Task: estimate the hybrid DFT (HSE06) result for S_O (site 3 of 8) in triclinic BiTaO₄ (sublattice concentration 1/16).
Answer: theoretical widest gap near the Fermi level 3.566 eV and theoretical gap between filled and empty levels 3.566 eV
Experimentally, undoped BiTaO4 (P-1) has a band gap of 3.06 eV (powder, UV-vis diffuse reflectance).

Q: What does DD-r2SCANH give for Mo_Sr (12-fold site) in Ruddlesden–Popper Sr₃Ti₂O₇ (I4/mmm, tetragonal) (sublattice concentration 1/12)?
A: The theoretical widest gap near the Fermi level is 2.092 eV, the theoretical gap between filled and empty levels is 1.721 eV, the net spin moment of the cell is 4 μB and the largest spin moment on one atom is 2.811 μB.
Experimentally, undoped Sr3Ti2O7 (I4/mmm) has a band gap of 3.22 eV (powder, photoelectrochemical photocurrent spectrum).

Q: What does hybrid DFT (HSE06) give for Seᵢ (q = 0) in MgIn₂Se₄ (Fd3̄m, cubic) (simulation box of 28 atoms)?
A: The theoretical widest gap near the Fermi level is 1.023 eV and the theoretical gap between filled and empty levels is 1.023 eV.

Q: What does hybrid DFT (HSE06) give for Rh_Ga in wolframite-type GaTaO₄ (sublattice concentration 1/4)?
A: The theoretical widest gap near the Fermi level is 3.461 eV and the theoretical gap between filled and empty levels is 3.461 eV.
In experiments on undoped GaTaO4 (P2/c), the band gap is 4.61 eV (powder, diffuse reflectance).

Q: What does DD-r2SCANH give for V_N (q = 0) (site 3 of 8) in ordered Sc₀.₅In₀.₁₂₅Ga₀.₃₇₅N (P3m1, trigonal) (simulation box of 48 atoms) (remark: doubtful: the k-mesh, or the interpolation on it, may be too coarse)?
A: The theoretical widest gap near the Fermi level is 1.854 eV, the net spin moment of the cell is 0.500 μB and the largest spin moment on one atom is 0.077 μB.

Q: What does hybrid DFT (HSE06) give for Zn4STe3 (Amm2)?
A: The theoretical widest gap near the Fermi level is 1.454 eV and the theoretical gap between filled and empty levels is 1.454 eV.

Task: estimate the r2SCAN+D3(BJ) result for HfSSe (P1̄, triclinic).
Answer: theoretical widest gap near the Fermi level 1.069 eV and theoretical gap between filled and empty levels 1.069 eV

Q: What does DSH give for Ga4TeS3 (Cm)?
A: The theoretical widest gap near the Fermi level is 2.404 eV and the theoretical gap between filled and empty levels is 2.404 eV.

Task: estimate the hybrid DFT (HSE06) result for As_S (next to 2 Hg, 1 Mg and 1 Zn) in ordered Mg₀.₄Hg₀.₄Zn₀.₂S (Cm, monoclinic) (sublattice concentration 1/15).
Answer: theoretical widest gap near the Fermi level 1.623 eV and theoretical gap between filled and empty levels 0.000 eV

Task: estimate the HSE12s result for Ge_Mo in ε-MoO₃ (sublattice concentration 1/8).
Answer: theoretical widest gap near the Fermi level 2.959 eV, theoretical gap between filled and empty levels 2.959 eV, net spin moment of the cell 2 μB and largest spin moment on one atom 1.064 μB
Experiment gives undoped MoO3 (orthorhombic alpha-MoO3, Pnma) a band gap of 3.2 eV.

Task: estimate the r2SCAN+rVV10 result for Ga7AlSe5S3 (P3m1).
Answer: theoretical widest gap near the Fermi level 1.518 eV and theoretical gap between filled and empty levels 1.518 eV

Q: What does HSE06+D3(BJ) give for P_S (site 4 of 4) in Hf₂SnS₄Se₂ (P3m1, trigonal) (sublattice concentration 1/16) (remark: doubtful: a missing or small moment may come from starting with too little spin, or none)?
A: The theoretical widest gap near the Fermi level is 0.914 eV, the theoretical gap between filled and empty levels is 0.000 eV, the net spin moment of the cell is 0.000 μB and the largest spin moment on one atom is 0.000 μB.

Q: What does DD-r2SCANH give for KTaO3 (Pm-3m)?
A: The theoretical widest gap near the Fermi level is 4.015 eV and the theoretical gap between filled and empty levels is 4.015 eV.
As measured, KTaO3 (Pm-3m) has a band gap of 3.6 eV (n-type).

Task: estimate the DSH result for CaC₄O₄ (I4₁/amd, tetragonal).
Answer: theoretical widest gap near the Fermi level 7.920 eV and theoretical gap between filled and empty levels 7.920 eV

Q: What does hybrid DFT (HSE06) give for SrNiH6 (R-3m)?
A: The theoretical widest gap near the Fermi level is 3.066 eV and the theoretical gap between filled and empty levels is 3.066 eV.

Task: estimate the DFT (r2SCAN) result for a neutral Y vacancy (site 3 of 3) in Y6ScGaN8 (R-3m) (48-atom cell) (remark: doubtful: the moment doesn't fit the electron count, so bands are partly filled on this k-mesh).
Answer: theoretical widest gap near the Fermi level 1.089 eV and theoretical gap between filled and empty levels 0.000 eV

Q: What does hybrid DFT (HSE06) give for Pd substituting for P in Ag3PSe4 (Pmn21) (1 in 4) (remark: doubtful)?
A: The theoretical widest gap near the Fermi level is 0.439 eV.

Q: What does DFT (r2SCAN) give for V_Mg (q = 0) in MgHfO₃ (R3̄, rhombohedral) (simulation box of 70 atoms)?
A: The theoretical widest gap near the Fermi level is 5.171 eV and the theoretical gap between filled and empty levels is 0.051 eV.

Q: What does hybrid DFT (HSE06) give for Cu₂HgSiS₃Te (Cm, monoclinic)?
A: The theoretical widest gap near the Fermi level is 1.242 eV and the theoretical gap between filled and empty levels is 1.242 eV.

Q: What does hybrid DFT (HSE06) give for Zn₄AuP₇ (P1, triclinic) (well-separated dopants)?
A: The theoretical widest gap near the Fermi level is 0.524 eV and the theoretical gap between filled and empty levels is 0.524 eV.

Task: estimate the hybrid DFT (HSE06) result for Rh_Ru in Y₅Ru₂O₁₂ (C2/m, monoclinic) (sublattice concentration 1/4).
Answer: theoretical widest gap near the Fermi level 1.655 eV, theoretical gap between filled and empty levels 1.655 eV, net spin moment of the cell 9 μB and largest spin moment on one atom 1.779 μB

Q: What does hybrid DFT (HSE06) give for Se_Te (q = 0) (site 1 of 4) in Cd₆SSeTe₄ (P3m1, trigonal) (simulation box of 36 atoms)?
A: The theoretical widest gap near the Fermi level is 1.048 eV and the theoretical gap between filled and empty levels is 1.048 eV.

Task: estimate the GW (G0W0@r2SCAN) result for SrSnO₃ (R3̄c, rhombohedral).
Answer: theoretical widest gap near the Fermi level 3.845 eV and theoretical gap between filled and empty levels 3.845 eV
Experiment gives SrSnO3 (perovskite, Pnma) an optical gap of 4.06 eV.

Task: estimate the r2SCAN+SOC result for Hf_Zr in LiZrPdAl (F4̄3m, cubic) (sublattice concentration 1/8).
Answer: theoretical widest gap near the Fermi level 0.877 eV and theoretical gap between filled and empty levels 0.877 eV